radium strontium selenide RaSr2Se3 in No. 164 / r2SCAN+rVV10 / volume 33.2 Å³ per atom
Ti-V-Sn compound Ti2VSn in No. 123 / DFT-r2SCAN / volume 17.3 Å³ per atom
TiV3Al2C2 in P3m1 / DFT-r2SCAN / volume 12.3 Å³ per atom
Ca-Sc-Fe compound CaSc3Fe in No. 221 / DFT-r2SCAN / volume 25.0 Å³ per atom
C17H17ClIN3O in Cc / r2SCAN+rVV10 / volume 11.1 Å³ per atom
barium platinum phosphide BaPt3P2 in No. 12 / DFT-r2SCAN / volume 20.3 Å³ per atom
La-Ru-Zn compound La2RuZn in No. 11 / DFT-r2SCAN / volume 25.4 Å³ per atom
TlFe2PdBr8 in Cm / r2SCAN+U+rVV10 / volume 30.2 Å³ per atom
GdCCl in No. 12 / r2SCAN+rVV10 / volume 20.3 Å³ per atom
CuSiF6·4H2O in No. 14 / r2SCAN+U+rVV10 / volume 8.6 Å³ per atom; vs lab value: volume = 8.87 Å³/atom (296 K, diffraction)
Ni6RuGa in Fmmm / DFT-r2SCAN / volume 11.3 Å³ per atom
Ra2PBr in No. 166 / r2SCAN+rVV10 / volume 40.3 Å³ per atom
rubidium silver chromium bromide Rb3Ag2CrBr9 in No. 164 / r2SCAN+U+rVV10 / volume 30.0 Å³ per atom
Rb3Cr(OH)6 in R-3c / r2SCAN+U / volume 12.7 Å³ per atom
Cu8Au4Ga in Pmm2 / DFT-r2SCAN / volume 14.1 Å³ per atom
Cr-Fe-Ni compound Cr2FeNi9 in No. 123 / DFT-r2SCAN / volume 11.0 Å³ per atom
Sc-Mg-Zn compound ScMg4Zn5 in No. 123 / DFT-r2SCAN / volume 17.5 Å³ per atom
Tl2CrCl6 in Fm-3m / r2SCAN+U+rVV10 / volume 23.8 Å³ per atom
Sr2CdZnO2S2 in No. 156 / DFT-r2SCAN / volume 20.4 Å³ per atom
Cu-Au-Zn compound Cu6AuZn in No. 187 / DFT-r2SCAN / volume 12.5 Å³ per atom
cesium calcium plutonium bromide CsCaPuBr6 in No. 163 / r2SCAN+rVV10 / volume 40.8 Å³ per atom
Ag-In-Ga compound AgIn12Ga6 in No. 148 / DFT-r2SCAN / volume 24.6 Å³ per atom
Li4CrU3S8 in C2/m / DFT-r2SCAN / volume 20.3 Å³ per atom
lithium copper mercury fluoride Li2CuHgF8 in No. 12 / DFT-r2SCAN / volume 11.7 Å³ per atom
calcium silver chloride CaAgCl3 in No. 12 / r2SCAN+rVV10 / volume 25.8 Å³ per atom
Zr2V4Sn3C3 in C2/c / DFT-r2SCAN / volume 15.0 Å³ per atom
Sr-Mg-Pd compound Sr2Mg2Pd in No. 15 / DFT-r2SCAN / volume 30.1 Å³ per atom
scandium titanium tantalum nitride Sc3Ti2TaN6 in No. 12 / DFT-r2SCAN / volume 10.5 Å³ per atom
magnesium rhodium germanide Mg2Rh5Ge in No. 55 / DFT-r2SCAN / volume 14.1 Å³ per atom
C5H3Br2N in Pnma / r2SCAN+rVV10 / volume 13.9 Å³ per atom; vs lab value: volume = 14.37 Å³/atom (90 K, diffraction)
Lu4Ir7Ge6 in Im-3m / DFT-r2SCAN / volume 16.6 Å³ per atom
Y-Rh-In compound Y6RhIn2 in No. 189 / DFT-r2SCAN / volume 28.0 Å³ per atom